spinel Ni2GeO4 ((001) biaxial strain, ε = +2%) was studied in HSE06 (remark: without LO-TO splitting), where its top zone-centre optical mode equals 751 cm^-1.
trigonal RhBa2 (space group P-3m1, trigonal) (at the lattice parameters of Ba2Au) was studied in HISS+SOC, where its calculated E_g equals 0.0 eV.
Ca2ScN3 (space group Immm) was studied in r2SCAN (remark: doubtful: a missing or small moment may come from starting with too little spin, or none), where its N(E) within ~0.2 eV of E_F equals 0.951 states/eV per atom, its direction-averaged ω_p equals 3.661 eV and its ρ_0λ averaged over transport directions equals 10.39 10⁻¹⁶ Ω m².
wurtzite BeSe (shear strain of +4.5% between the [1-100] and [11-20] directions) was studied in DD-r2SCANH, where its calculated lowest direct bandgap equals 5.280 eV. Experiment gives unstrained BeSe (zincblende, F-43m) a smallest direct gap of 5.5 eV (direct gap at zone centre).
Within PBEsol, tetragonal MnBaGe (space group P4/nmm, tetragonal) (under an applied pressure of 4 GPa) is found to have a volume change of -21.70 %.
Within HISS, monoclinic NiGe3Se2Te2 (space group Cm, monoclinic) (at the lattice parameters of SnGe3Se2Te2) (remark: doubtful) is found to have a calculated lowest direct bandgap of 0.865 eV.
Within SCAN+rVV10, wolframite-type MgMoO4 (space group P2/c) is found to have a V/N of 11 Å³ per atom. In experiments on MgMoO4 (C2/m), the volume is 13.23 Å³/atom (293 K, diffraction).
Within r2SCAN, tetragonal ZnAu2Pd (space group P4mm, tetragonal) is found to have a phonon-limited basal-plane resistivity at 300 K of 5.992 μΩ-cm, a phonon contribution to the c-axis resistivity at 300 K of 5.564 μΩ-cm, an electron-phonon coupling parameter of 0.272 and a mean free path of electrons at 300 K of 19.06 nm.